{"formula": "monoclinic Li2SO4·H2O", "sg": "No. 4", "xc": "HSEsol", "static relative permittivity": 4.9, "experiment": "static permittivity = 6.5 (298 K, component 33)"}
{"formula": "orthorhombic BaTi4O9", "sg": "No. 59", "xc": "r²SCANh", "static relative permittivity": 42.8, "experiment": "static permittivity = 38 (polycrystal, microwave measurement at 6-7 GHz)"}
{"formula": "cubic BN", "xc": "r²SCAN", "static relative permittivity": 7.0, "experiment": "static permittivity = 7.1 (300 K, infrared reflectivity)"}
{"formula": "KCl", "xc": "r²SCAN+D4", "static relative permittivity": 4.6, "experiment": "static permittivity = 4.68 (face-centered cubic, at 1 MHz)"}
{"formula": "green phase BaTm2CuO5", "xc": "PBE+D3", "static relative permittivity": 20.1, "experiment": "static permittivity = 12.8 (ceramic, at 9.77 GHz)"}
{"formula": "rhombohedral NdAlO3", "sg": "No. 167", "xc": "r²SCANh", "static relative permittivity": 22.6, "experiment": "static permittivity = 22.3 (ceramic, at 10 GHz)"}
{"formula": "BaHo2ZnO5", "sg": "Pnma", "xc": "r²SCAN0", "static relative permittivity": 17.2, "experiment": "static permittivity = 17.2 (ceramic, at 9.8 GHz)"}
{"formula": "monoclinic Ca2AlNbO6", "sg": "No. 14", "xc": "PBE0", "static relative permittivity": 24.5, "experiment": "static permittivity = 27 (ceramic, at 7.02 GHz)"}
{"formula": "monoclinic Ga2O3", "xc": "B3LYP", "static relative permittivity": 11.2, "experiment": "static permittivity = 10 (approximate)"}
{"formula": "sanbornite (BaSi2O5)", "xc": "LDA", "static relative permittivity": 7.8, "experiment": "static permittivity = 6.7 (polycrystal, 92% dense, Hakki-Coleman resonator)"}
{"formula": "tetragonal AgGaS2", "xc": "PBE0", "static relative permittivity": 8.4, "experiment": "static permittivity = 8.41 (average over crystal directions)"}
{"formula": "NdScO3", "sg": "Pnma", "xc": "PBE0", "static relative permittivity": 23.1, "experiment": "static permittivity = 27 (perovskite, polycrystal)"}
{"formula": "BIBO (BiB3O6)", "xc": "GGA-PBEsol", "static relative permittivity": 8.4, "experiment": "static permittivity = 12 (α, single crystal, 298 K, eps11 component, constant stress, impedance method)"}
{"formula": "rocksalt RbCl", "sg": "No. 225", "xc": "r²SCANh", "static relative permittivity": 4.8, "experiment": "static permittivity = 5.1"}
{"formula": "CdTe", "xc": "GGA-PBEsol", "static relative permittivity": 12.0, "experiment": "static permittivity = 10.2 (zincblende, 300 K)"}
{"formula": "brucite Mg(OH)2", "sg": "No. 164", "xc": "r²SCANh", "static relative permittivity": 7.0, "experiment": "static permittivity = 8.9 (brucite)"}
{"formula": "fergusonite LaNbO4", "sg": "No. 15", "xc": "HSE06", "static relative permittivity": 16.1, "experiment": "static permittivity = 20 (ceramic, at microwave frequency)"}
{"formula": "rhombohedral KIO3", "sg": "No. 160", "xc": "GGA-PBEsol", "static relative permittivity": 10.7, "experiment": "KIO3 (P1): static permittivity = 10 (293 K, at 100 kHz)"}
{"formula": "rocksalt EuS", "sg": "No. 225", "xc": "HSE06+D3", "static relative permittivity": 14.1, "experiment": "static permittivity = 11.1"}
{"formula": "cubic SrF2", "xc": "r²SCAN+D3", "static relative permittivity": 6.5, "experiment": "static permittivity = 6.6"}
{"formula": "orthorhombic NbSbO4", "sg": "No. 33", "xc": "revPBE+D3", "static relative permittivity": 63.4}
{"formula": "MgNb2O6", "sg": "Pbcn", "xc": "BLYP", "static relative permittivity": 25.1, "experiment": "static permittivity = 21.4 (ceramic, at microwave frequencies)"}
{"formula": "rhombohedral B4C", "sg": "R-3m", "xc": "HSE06+D3", "static relative permittivity": 8.1, "experiment": "static permittivity = 10 (rhombohedral)"}
{"formula": "antifluorite Mg2Si", "xc": "r²SCAN", "static relative permittivity": 19.7, "experiment": "static permittivity = 20 (300 K, quoted from Madelung's handbook)"}